According to PW91, the (11-20) CoFeNi surface (P3m1) (film thickness 6.3 Å) has a net moment of 1.76 μB per atom. At the PBE level, the (10-11) surface of tetratin triphosphide (Sn4P3) (R-3m) (film thickness 3.5 Å) shows a mean distance to the nearest neighbour of 2.675 Å, a distance between the film's outermost nuclei of 2.829 Å and a shortest distance between two atoms of 2.643 Å. According to HSE06@PBE, ε-indium monoselenide has a calculated smallest direct gap of 0.872 eV. Experiment gives it a band gap of 1.31 eV (4 K, near-band-edge photoluminescence peak). At the PBEsol level, the (001) ε-iron monosilicide surface (film thickness 8.8 Å) (remark: doubtful) shows a surface energy of 2.70 J/m². At the PBE level, CoAuC2Se2 (Pc) shows a volume of 13.8 Å³ per atom. At the PBE level, the (110) chalcopyrite zinc tin antimonide surface (film thickness 4.4 Å) shows an ionization potential of 4.73 eV. At the PBE level, AsFeSY (P4/nmm) shows an energy of formation of -0.91 eV per atom. At the PBE level, the (100) tetragonal rutile vanadium dioxide surface (film thickness 13.6 Å) shows a density of states within about 0.2 eV of the Fermi level of 0.705 states/eV per atom. At the PBE level, the (110) CHfNZr surface (P4/mmm) (film thickness 4.6 Å) shows a density of states within about 0.2 eV of the Fermi level of 0.324 states/eV per atom. According to PBEsol, a Hf_i^0 center in HZO (HfZrO4) (Pc) (24-atom supercell, elemental reference states) (remark: doubtful: it includes the strain energy of another functional's geometry) has a defect formation energy of 3.99 eV. According to PET-OMat-S (machine-learned potential), the (110) AgCo2 surface (I4/mmm) (film thickness 9.4 Å) has a surface energy of 1.51 J/m². According to RPBE, the (10-10) C14 Mn2Sc surface (P6_3/mmc) (film thickness 4.2 Å) (remark: doubtful: it includes the strain energy of another functional's geometry) has a surface energy of 2.09 J/m². At the PBEsol level, a neutral Cl vacancy in CaCH2O3Cl (C2/m) (32-atom cell, from the pure elements) shows a defect formation energy of 3.62 eV. At the optB88-vdW level, CHf2N2Zr (Pm) (remark: doubtful: it includes the strain energy of another functional's geometry) shows an energy of formation of -1.77 eV per atom. According to LDA, the (11-20) surface of K2PtC2 (P-3m1) (12.7 Å film) has an electron affinity of 2.16 eV. According to LDA, a Cd_Mg^0 center in CdHgMgTe4Zn (I-4) (32-atom supercell, elemental reference states) has a defect formation energy of 0.94 eV.